First-principles data

- AlLa2LuO6 in P4/mmm: DFT-r2SCAN volume 13.0 Å³ per atom
- BMgNaO3 in C2/c: GLLB-SC electron effective mass 0.52 electron masses
- strontium cerate in P3m1, (0001)-plane biaxial strain: -1.5%: SevenNet-0 (machine-learned potential) energy relative to the unstrained cell 4.951 meV/atom, mean in-plane stress, positive in tension -3.426 GPa
- PtSiCSn in P3m1, +0.75% biaxial strain in the (0001) plane: rev-vdW-DF2 lattice constant a 3.289 Å, lattice constant c 14.03 Å, density 8.940 g/cm³, mean distance to the nearest neighbour 2.142 Å, shortest distance from Sn to its first shell of neighbours 2.156 Å, longest distance from Sn to its first shell of neighbours 2.220 Å
- ordered AlP0.875As0.125 in Cm, (010)-plane biaxial strain: +1%: DFT-PBEsol volume 21.6 Å³ per atom
- β-MnNi, (001)-plane biaxial strain: -1%: DFT-PBE lowest optical phonon at the zone centre (negative if imaginary) 239.1 cm⁻¹
- orthorhombic tridymite (silica) in C2221, +1.5% [010] uniaxial strain: Vashishta (force field) volume 14.5 Å³ per atom; vs experiment: unstrained SiO2 (C2221): volume 15.08 Å³/atom (diffraction)
- FeMnNi in P3m1: MEAM (force field) bulk modulus 164 GPa
- Ta2HfNbCo6Ga2 in P3m1: DFT-PBE lattice constant a 4.939 Å, lattice constant c 7.708 Å, density 11.49 g/cm³, mean distance to the nearest neighbour 2.518 Å
- N3Nb2Zr in Immm, +2.4% biaxial strain parallel to (100), zero out-of-plane strain: LDA (VWN) density of states within about 0.2 eV of the Fermi level 0.396 states/eV per atom
- Ge2SSe3 in C2: revPBE formation energy -0.26 eV per atom
- Al2GaIn4P7 in R3m, +1.5% [11-20] uniaxial strain: SevenNet-0+D3(BJ) (machine-learned potential) volume 23.2 Å³ per atom
- Mg2S3SeZn2 in Amm2: DFT-PBE volume 22.5 Å³ per atom
- Ge3Ni3PdSi in Pm: PET-OMat-S (machine-learned potential) formation energy -0.35 eV per atom
- silver chromium disulfide in R3m, (0001)-plane biaxial strain: -1%: PBE+U largest spin moment on one atom 3.270 μB, energy relative to the unstrained cell 1.457 meV/atom, mean in-plane stress, positive in tension -1.170 GPa; vs experiment: unstrained AgCrS2 (R3m): ordered moment 2.66 μB (for Cr, 1.5 K, neutron powder diffraction)
- In3NPAs in P3m1, +0.75% uniaxial strain along [0001]: DFT-PBE lattice constant a 4.034 Å, lattice constant c 10.14 Å, density 5.399 g/cm³, mean distance to the nearest neighbour 2.400 Å, shortest distance from N to its first shell of neighbours 2.178 Å, longest distance from N to its first shell of neighbours 2.396 Å
- AuNiF3 in R-3: PBE+U lattice constant a 5.168 Å, lattice constant c 18.32 Å
- PbSi5C4Ge2 in P3m1: SevenNet-0 (machine-learned potential) (remark: without LO-TO splitting) highest zone-center phonon 830 cm⁻¹
- SnSe2 in Fd-3m: SCAN formation energy -0.35 eV per atom; vs experiment: SnSe2 (P-3m1): formation enthalpy -124.7 kJ/mol (298 K)
- ordered Sc0.5Al0.5N in P4/mmm, applied [100]–[001] shear of +3%: SCAN electron effective mass 0.28 electron masses
- gold: TPSS elastic constant C44 40.86 GPa, Poisson's ratio (Hill average) 0.423, longitudinal speed of sound in a polycrystal 3.275 km/s, transverse speed of sound in a polycrystal 1.199 km/s, elastic Debye temperature 156.3 K; vs experiment: C44 42 GPa (cubic, single crystal, 296.5 K), Poisson's ratio 0.42 (fcc), longitudinal speed of sound 3.355 km/s (cubic, 0 K), transverse speed of sound 1.2 km/s (polycrystal, 295 K), Debye temperature 165 K (fcc, 0 K, calorimetric)
- GeI3Tl in Cmcm: DFT-PBE calculated smallest direct gap 1.776 eV
- Cd4Ga2O7 in P63/mmc: SevenNet-l3i5 (machine-learned potential) volume 14.3 Å³ per atom
- AlIn5Sb6 in P3m1: PET-OMAD-S (machine-learned potential) formation energy -0.07 eV per atom